(100)-oriented intermetallic Mn₂Al₅ surface (space group P4/mbm), 4.4 Å film by PBEsol → net moment 0.8 μB per atom
α-germanium selenide, freestanding sheet, 1 layer by LDA → electron affinity 3.7 eV [measured: GeSe (Pnma): electron affinity 4.27 eV (ionisation energy less the band gap)]
intermetallic TaW₂Mo (space group C2/c) by WC → theoretical band gap 0.0 eV
diphosphorus triselenide (space group P2₁/c), freestanding sheet, 3 layers by LDA → electron affinity 3.7 eV
intermetallic Fe₃Ni₅ (space group P2/m) by LDA → lattice constant a 4.247 Å, lattice constant b 2.427 Å, lattice constant c 8.096 Å, density 9.317 g/cm³, mean distance to the nearest neighbour 2.427 Å, β of the conventional cell 100.1 °
barium zirconate (space group I4/mcm) by r2SCAN+D3(BJ)-ATM → energy of formation -3.6 eV per atom [measured: BaZrO3 (Pm-3m): formation enthalpy -3.689 eV/atom (298 K, Barin's thermochemical tables)]
NiNb₂S₅ (nickel niobium sulfide) (space group Cmcm) by SevenNet-0 (machine-learned potential) (remark: doubtful: it includes the strain energy of another functional's geometry) → energy of formation -0.8 eV per atom
InAl₃PAs₃ (space group Amm2), neutral arsenic antisite on the indium site (AsIn), 32-atom cell by LDA → theoretical widest gap near the Fermi level 0.336 eV, theoretical gap between filled and empty levels 0.336 eV
indium (space group R-3m), neutral monovacancy (VIn), 27-atom cell, from the pure elements by r2SCAN → defect formation energy 0.0 eV [measured: In (I4/mmm): vacancy formation energy 0.46 eV (positron lifetime)]
(001)-oriented NaCl-type scandium monoselenide surface, 10.9 Å film by PBE → density of states within about 0.2 eV of the Fermi level 0.650 states/eV per atom
Li₂TaNbO₆ (lithium tantalum niobium oxide) (space group R3) by PW91 → volume 11 Å³ per atom
PdTaNbS₆ (palladium tantalum niobium sulfide) (space group Cm), neutral native tantalum interstitial (Taᵢ), 27-atom cell, from the pure elements by PBE+D3(BJ) → defect formation energy -0.7 eV
AlN (space group F-43m), (110) surface, 10.8 Å film by r2SCAN → ionization potential 5.8 eV [measured: AlN (P63mc): ionisation energy 9.5 eV (air-exposed epitaxial film, unchanged after sputter and anneal, synchrotron ARUPS)]
tetragonal BTO (space group P4mm) by BLYP → volume 14 Å³ per atom [measured: volume 12.86 Å³/atom (diffraction)]
rock-salt tin arsenide (space group Fm-3m), neutral arsenic antisite on the tin site (AsSn), 32-atom cell, As-rich by PET-OMat-S (machine-learned potential) → defect formation energy 0.4 eV
rock-salt BaSe (space group Fm-3m), (001) surface, 13.3 Å film by r2SCAN → surface energy 0.3 J/m²